DFT results

1. tetragonal BaCa4Pt2In (space group I4/mcm): r²SCAN calculated bandgap 0.00 eV
2. zircon-type LuVO4 (space group I41/amd): HSE calculated bandgap 4.59 eV [measured: band gap 3.76 eV (optical absorption)]
3. monoclinic LaWO4Cl (space group P21/c): r²SCAN magnetic moment 0.00 μB/atom
4. hexagonal SrSi4O9 (space group P-6c2), (10-10) surface: r²SCAN (remark: may be polar) γ_surf 1.58 J/m^2
5. tetragonal NbBr2 (space group I4/m): optB86b-vdW (remark: the magnetic order is undecided) magnetic moment 0.11 μB/atom
6. trigonal CsY14Zr7Ni14Si14Cl14 (space group P-3): r²SCAN+rVV10 volumetric mass density 4.16 g/cc, E_compound − E_competing phases 32 meV/atom, cohesive energy (E_coh) 5.45 eV per atom, DOS(EF) 0.37 per eV per atom
7. trigonal Re7CN2 (space group P-3m1): r²SCAN formation energy -0.09 eV per atom
8. hexagonal SrZnSi (space group P63/mmc), (10-13) surface: r²SCAN γ_surf 0.98 J/m^2